Computed values

Th3Si5N (P-62m) was studied in the learned potential PET-MAD, at its own relaxed structure and not DFT's, where its equilibrium volume predicted by a machine-learned interatomic potential equals 20.92 A^3/atom, its ML-potential energy of formation for structures optimised with the same potential equals -0.740 eV per atom and its MLIP energy above competing phases (MLIP-relaxed structures) equals 114 meV per atom. Li7BaPd (Amm2, no. 38) was studied in the learned potential PET-MAD, at its own relaxed structure and not DFT's, where its equilibrium volume predicted by a machine-learned interatomic potential equals 23.26 A^3/atom, its ML-potential energy of formation for structures optimised with the same potential equals -0.064 eV per atom and its MLIP energy above competing phases (MLIP-relaxed structures) equals 79 meV per atom. LuHfNiIr5 (P4/mmm) was studied in the learned potential PET-OMATPES, at its own relaxed structure and not DFT's, where its equilibrium volume predicted by a machine-learned interatomic potential equals 15.25 A^3/atom, its ML-potential energy of formation for structures optimised with the same potential equals -0.708 eV per atom and its MLIP energy above competing phases (MLIP-relaxed structures) equals 85 meV per atom. Ti6C (R-3, no. 148) was studied in the learned potential PET-MAD, at its own relaxed structure and not DFT's, where its equilibrium volume predicted by a machine-learned interatomic potential equals 15.83 A^3/atom, its ML-potential energy of formation for structures optimised with the same potential equals -0.254 eV per atom and its MLIP energy above competing phases (MLIP-relaxed structures) equals 73 meV per atom. Within the learned potential PET-OMATPES, at its own relaxed structure and not DFT's, Ni3Pd3Sn2As (P-62m, no. 189) is found to have an equilibrium volume predicted by a machine-learned interatomic potential of 15.01 A^3/atom, a ML-potential energy of formation for structures optimised with the same potential of -0.318 eV per atom and a MLIP energy above competing phases (MLIP-relaxed structures) of 51 meV per atom. Within the learned potential PET-MAD, at its own relaxed structure and not DFT's, CsPd3Bi3 (P63/m) is found to have an equilibrium volume predicted by a machine-learned interatomic potential of 31.19 A^3/atom, a ML-potential energy of formation for structures optimised with the same potential of -0.338 eV per atom and a MLIP energy above competing phases (MLIP-relaxed structures) of 42 meV per atom. Sr2AgGaI (R3m, no. 160) was studied in the learned potential PET-MAD, at its own relaxed structure and not DFT's, where its equilibrium volume predicted by a machine-learned interatomic potential equals 32.11 A^3/atom, its ML-potential energy of formation for structures optimised with the same potential equals -0.954 eV per atom and its MLIP energy above competing phases (MLIP-relaxed structures) equals -17 meV per atom. Within the learned potential PET-MAD, at its own relaxed structure and not DFT's, Ba2Ca2Hg (Immm, no. 71) is found to have an equilibrium volume predicted by a machine-learned interatomic potential of 44.76 A^3/atom, a ML-potential energy of formation for structures optimised with the same potential of -0.207 eV per atom and a MLIP energy above competing phases (MLIP-relaxed structures) of 56 meV per atom. Within the learned potential PET-OMATPES, at its own relaxed structure and not DFT's, HfNiIr5Zn (P4/mmm, no. 123) is found to have an equilibrium volume predicted by a machine-learned interatomic potential of 14.22 A^3/atom, a ML-potential energy of formation for structures optimised with the same potential of -0.449 eV per atom and a MLIP energy above competing phases (MLIP-relaxed structures) of 66 meV per atom. Sr2Ga2I (R-3m, no. 166) was studied in the learned potential PET-MAD, at its own relaxed structure and not DFT's, where its equilibrium volume predicted by a machine-learned interatomic potential equals 30.30 A^3/atom, its ML-potential energy of formation for structures optimised with the same potential equals -1.073 eV per atom and its MLIP energy above competing phases (MLIP-relaxed structures) equals -73 meV per atom. U2Re24Be3 (R3m) was studied in the learned potential PET-OMATPES, at its own relaxed structure and not DFT's, where its equilibrium volume predicted by a machine-learned interatomic potential equals 14.93 A^3/atom, its ML-potential energy of formation for structures optimised with the same potential equals 0.018 eV per atom and its MLIP energy above competing phases (MLIP-relaxed structures) equals 127 meV per atom. Within the learned potential PET-OMATPES, at its own relaxed structure and not DFT's, CaYNiN (P4/nmm, no. 129) is found to have an equilibrium volume predicted by a machine-learned interatomic potential of 18.77 A^3/atom, a ML-potential energy of formation for structures optimised with the same potential of -0.745 eV per atom and a MLIP energy above competing phases (MLIP-relaxed structures) of 305 meV per atom. Within the learned potential PET-MAD, at its own relaxed structure and not DFT's, LiBS4 (C2/c, no. 15) is found to have an equilibrium volume predicted by a machine-learned interatomic potential of 18.82 A^3/atom, a ML-potential energy of formation for structures optimised with the same potential of -0.547 eV per atom and a MLIP energy above competing phases (MLIP-relaxed structures) of 78 meV per atom. Within the learned potential PET-MAD, at its own relaxed structure and not DFT's, Tl2In2Te3 (R-3m) is found to have an equilibrium volume predicted by a machine-learned interatomic potential of 37.26 A^3/atom, a ML-potential energy of formation for structures optimised with the same potential of -0.421 eV per atom and a MLIP energy above competing phases (MLIP-relaxed structures) of 28 meV per atom. In3NbOF5 (P1) was studied in the learned potential PET-MAD, at its own relaxed structure and not DFT's, where its equilibrium volume predicted by a machine-learned interatomic potential equals 17.80 A^3/atom, its ML-potential energy of formation for structures optimised with the same potential equals -2.316 eV per atom and its MLIP energy above competing phases (MLIP-relaxed structures) equals 76 meV per atom. Li7Sr2Sn (R3m, no. 160) was studied in the learned potential PET-MAD, at its own relaxed structure and not DFT's, where its equilibrium volume predicted by a machine-learned interatomic potential equals 27.34 A^3/atom, its ML-potential energy of formation for structures optimised with the same potential equals -0.158 eV per atom and its MLIP energy above competing phases (MLIP-relaxed structures) equals 72 meV per atom. Within the learned potential PET-MAD, at its own relaxed structure and not DFT's, YBiI (Cmcm, no. 63) is found to have an equilibrium volume predicted by a machine-learned interatomic potential of 33.23 A^3/atom, a ML-potential energy of formation for structures optimised with the same potential of -1.109 eV per atom and a MLIP energy above competing phases (MLIP-relaxed structures) of 137 meV per atom. CaMg5TlF (P4/nmm, no. 129) was studied in the learned potential PET-MAD, at its own relaxed structure and not DFT's, where its equilibrium volume predicted by a machine-learned interatomic potential equals 21.93 A^3/atom, its ML-potential energy of formation for structures optimised with the same potential equals -0.868 eV per atom and its MLIP energy above competing phases (MLIP-relaxed structures) equals 30 meV per atom. Mg2Ga2N (P-3m1) was studied in the learned potential PET-MAD, at its own relaxed structure and not DFT's, where its equilibrium volume predicted by a machine-learned interatomic potential equals 15.77 A^3/atom, its ML-potential energy of formation for structures optimised with the same potential equals -0.441 eV per atom and its MLIP energy above competing phases (MLIP-relaxed structures) equals 72 meV per atom. NaAcGeS4 (P21, no. 4) was studied in the learned potential PET-MAD, at its own relaxed structure and not DFT's, where its equilibrium volume predicted by a machine-learned interatomic potential equals 27.13 A^3/atom, its ML-potential energy of formation for structures optimised with the same potential equals -1.370 eV per atom and its MLIP energy above competing phases (MLIP-relaxed structures) equals 45 meV per atom. Within the learned potential PET-MAD, at its own relaxed structure and not DFT's, Cs2PtHgCd (Immm) is found to have an equilibrium volume predicted by a machine-learned interatomic potential of 34.37 A^3/atom, a ML-potential energy of formation for structures optimised with the same potential of -0.306 eV per atom and a MLIP energy above competing phases (MLIP-relaxed structures) of -13 meV per atom. Within the learned potential PET-MAD, at its own relaxed structure and not DFT's, AlSiS4 (C2/m) is found to have an equilibrium volume predicted by a machine-learned interatomic potential of 22.32 A^3/atom, a ML-potential energy of formation for structures optimised with the same potential of -0.821 eV per atom and a MLIP energy above competing phases (MLIP-relaxed structures) of 77 meV per atom. Zr2PI2 (P-3m1) was studied in the learned potential PET-MAD, at its own relaxed structure and not DFT's, where its equilibrium volume predicted by a machine-learned interatomic potential equals 27.07 A^3/atom, its ML-potential energy of formation for structures optimised with the same potential equals -1.371 eV per atom and its MLIP energy above competing phases (MLIP-relaxed structures) equals -68 meV per atom. In experiments on CsAsSe2 (Pbca), the volume is 34.04 Å³/atom (diffraction). CsAsSe2 (C2/m, no. 12) was studied in the learned potential PET-MAD, at its own relaxed structure and not DFT's, where its equilibrium volume predicted by a machine-learned interatomic potential equals 43.04 A^3/atom, its ML-potential energy of formation for structures optimised with the same potential equals -0.690 eV per atom and its MLIP energy above competing phases (MLIP-relaxed structures) equals 71 meV per atom. LiAuGa2 (Fm-3m) was studied in the learned potential PET-MAD, at its own relaxed structure and not DFT's, where its equilibrium volume predicted by a machine-learned interatomic potential equals 15.65 A^3/atom, its ML-potential energy of formation for structures optimised with the same potential equals -0.313 eV per atom and its MLIP energy above competing phases (MLIP-relaxed structures) equals 73 meV per atom. Within the learned potential PET-MAD, at its own relaxed structure and not DFT's, CsSn2 (P-3m1) is found to have an equilibrium volume predicted by a machine-learned interatomic potential of 42.15 A^3/atom, a ML-potential energy of formation for structures optimised with the same potential of -0.293 eV per atom and a MLIP energy above competing phases (MLIP-relaxed structures) of 43 meV per atom.